Calculated properties

PET-OMAD-S (machine-learned potential) predicts that WO₃ [Pm-3m] (-3% (110) biaxial strain) has an energy relative to the unstrained cell of 35.86 meV/atom and a mean in-plane stress, positive in tension of -14.55 GPa. LDA (VWN) gives CuZr [Pm-3m] (-1.5% (111) biaxial strain) a calculated band gap of 0.00 eV. DFT (PBE) gives HfTiV₂O₈ [Cmm2] (uniaxially strained by +1.2% along [100]) a volume of 11.0 Å³ per atom. MACE-MPA-0 (machine-learned potential) gives GeSiO₄ [P321] (P321 chemical order, 25% hetero-pairs) a volume of 17.4 Å³ per atom. MACE-MPA-0 (machine-learned potential) predicts that B4Sb3P [P-43m] has a volume of 16.7 Å³ per atom. DFT (PBEsol) predicts that PbSnO₃ [Amm2] has a volume of 13.8 Å³ per atom. Experimentally, PbSnO3 (Fd-3m) has a volume of 15.39 Å³/atom (diffraction). r2SCAN meta-GGA gives Mg5S4Te [I-4m2] a mean electron mass of 0.31 electron masses. PBE+rVV10L predicts that 1T-SnSe₂ [P-3m1] (pressure: 8 GPa) has a volume of 22.5 Å³ per atom. Experiment gives SnSe2 (P-3m1) at ambient pressure a volume of 25.64 Å³/atom (diffraction). mBJ gives LuPO₄ [P6₄22] a calculated band gap of 8.60 eV. Measurements on LuPO4 (I41/amd) find a band gap of 8.27 eV (approximate). revTPSS predicts that Pb3Ge8C [Pm] has a volume of 24.8 Å³ per atom. DFT (PBEsol) gives SrRuO₃ [I4/mcm] (-0.5% (001) biaxial strain) a net moment of 0.32 μB per atom. As measured, unstrained SrRuO3 (orthorhombic distorted perovskite (GdFeO3 type), Pnma) has a saturation moment per atom of 0.28 μB (high-field magnetization). MACE-MPA-0 (machine-learned potential) predicts that B2 CoAl [Pm-3m] has a bulk modulus of 190 GPa. In the lab, it shows a bulk modulus of 162 GPa. PBE+U gives t-ZrO₂ (remark: without LO-TO splitting) a top optical phonon of 627 cm⁻¹. In the lab, it shows a highest zone-centre phonon of 648 cm⁻¹ (tetragonal, powder, Raman spectroscopy). PBE+D3(BJ) gives Sb₂SeTe₂ [R3m] a volume of 29.5 Å³ per atom. Experiment gives Sb2SeTe2 (R-3m) a volume of 30.32 Å³/atom (302 K, diffraction). r2SCAN meta-GGA predicts that griceite (LiF) has a Poisson's ratio (Hill average) of 0.196, a longitudinal speed of sound in a polycrystal of 8.153 km/s, a transverse speed of sound in a polycrystal of 5.015 km/s and an elastic Debye temperature of 828.1 K. Measurements on it find a Poisson's ratio of 0.23 (polycrystal, 298 K), a longitudinal speed of sound of 7.2 km/s (298 K), a transverse speed of sound of 4.305 km/s (NaCl structure, polycrystal, derived from elastic constants and density, VRH average) and a Debye temperature of 732 K (calorimetric, low-temperature specific heat). DFT (PBE) gives GaAl₂N₃ [P6₃mc] ([1-100], [0001] shear strain component = +5.4%) a mean distance to the nearest neighbour of 1.913 Å, a shortest distance from N to its first shell of neighbours of 1.904 Å and a longest distance from N to its first shell of neighbours of 1.989 Å.